First-principles data

- BaHfF6 (Fm-3m, #225): HSE06 hybrid DFT calculated energy band gap 9.11 eV
- KMo2Cl7 (C2): r2SCAN meta-GGA E_f -1.42 eV atom⁻¹
- Na3ScI2Br4 (P2_1/c, #14): r2SCAN+rVV10 magnetization M 0.00 μ_B/atom
- CeAlSi (I4_1md, #109): r2SCAN meta-GGA crystal density 4.91 g/cc, decomposition energy (negative if stable) -68 meV/atom, cohesive energy of the solid 4.77 eV atom⁻¹, total DOS at the Fermi energy 0.15 per eV per atom
- AgMn2Te4 (Fd-3m, #227): r2SCAN meta-GGA crystal density 6.21 g/cc, decomposition energy (negative if stable) 2 meV/atom, cohesive energy of the solid 2.99 eV atom⁻¹, total DOS at the Fermi energy 0.43 per eV per atom
- CuPt-type Ga2SbAs: r2SCAN+rVV10 magnetization M 0.00 μ_B/atom
- Li2CO3 (Cmc2_1, #36): r2SCAN0 calculated energy band gap 8.62 eV [lab value: Li2CO3 (C2/c): optical gap 7.5 eV (roughly, between 7.1 and 7.6 eV by the onset's assumed shape, at 295 K, by reflection electron energy loss spectroscopy)]
- Pa3Rh3Sb4 (I-43d, #220): r2SCAN+rVV10 average volume per atom 21.9 Å3/atom
- kesterite Cu2ZnGeS4: r2SCAN meta-GGA magnetization M 0.00 μ_B/atom
- Na3Ag2V3F22 (P-1): r2SCAN+U+rVV10 magnetization M 0.00 μ_B/atom
- Fe2RuCl6 (P-1, #2): r2SCAN+rVV10 crystal density 3.84 g/cc, decomposition energy (negative if stable) 41 meV/atom, cohesive energy of the solid 3.70 eV atom⁻¹
- (NS2)(AsF6) (C2/m, #12): r2SCAN+D4 E_f -1.53 eV atom⁻¹ [lab value: (NS2)(AsF6) (phase not stated): formation enthalpy -1413.8 kJ/mol (298 K, fluorine reaction calorimetry)]
- TiMn5Cu3Sn (Cm, #8): r2SCAN+rVV10 calculated energy band gap 0.00 eV
- PaFe2P2 (I4/mmm, #139): r2SCAN meta-GGA shear modulus μ 138.2 GPa
- Rb2LiLuCl6 (Fm-3m, #225): DFT (PBE) E_f -2.12 eV atom⁻¹
- RbFe2F7 (P-62m): r2SCAN+U crystal density 1.19 g/cc, decomposition energy (negative if stable) 369 meV/atom